Computed values

compound & symmetry & expt. & theory & result \\
\hline
alpha-quartz SiO2 & P3221 & volume 13.03 Å³/atom (diffraction) & Vashishta (force field) & volume 12.6 Å³ per atom \\
ordered Sn$_{1.5}$Ge$_{1.5}$N$_{4}$ & Pm & - & HSE03 & calculated band gap 1.86 eV \\
Pb1 Si6 Sn1 & R3m & - & GFN1-xTB (tight binding) & lowest optical phonon at the zone centre (negative if imaginary) 26.15 cm⁻¹ \\
Zr2Ni3O8 & C2/c & - & PBE+U & largest spin moment on one atom 1.660 μB \\